Calculated properties

crystal; symmetry; system; method; mean electron mass [m_e]; lab value
18R-ZnS; R3m; +1% uniaxial strain along [0001], other dimensions held; DFT-PBEsol; 0.17; unstrained ZnS (F-43m): electron mass 0.2 m_e (infrared cyclotron resonance in pulsed fields)
InAlN₂; Pmn2₁; -; SCAN; 0.20; -
LiInO₂; P6₃/mmc; -; DFT (r2SCAN); 0.33; -
clinoenstatite (MgSiO₃); P2₁/c; +2.25% shear, axes [010] and [001]; DFT-PBE; 0.42; -
SnGe₂Si₃N₈; Pm; P = 5 GPa; DFT (r2SCAN); 0.38; -
SrLa2TiO6; R32; -; DFT-PBEsol; 0.97; -
cubic SrHfO3; Pm-3m; -; DFT (LDA); 0.47; -
ilmenite-type MgSnO3; R-3; -; DFT-PBE; 0.29; -
Cd₅S₃Se₂; R3m; -1.5% biaxial strain parallel to (112̄0); PBE+D3; 0.10; -
Li2GeTeO6; R3; -1% biaxial strain in the (11-20) plane; PBE+D3(BJ); 0.54; -
rock-salt LiBr; Fm-3m; at 1 GPa; DFT (r2SCAN); 0.37; -
Pb₄Sn₂Sb₂O₁₃; Imm2; -; DFT-PBEsol; 0.28; -
Li₃YBr₆; Fm3̄m; -; DFT (r2SCAN); 0.47; -
Li₄Cl₃Br; Cmmm; -; DFT (r2SCAN); 0.47; -
CsLiCrO₄; F4̄3m; -; AM05; 3.61; -
ScInN₂; P4/mmm; -0.5% strain applied along the [110] axis; DFT-PBEsol; 0.11; -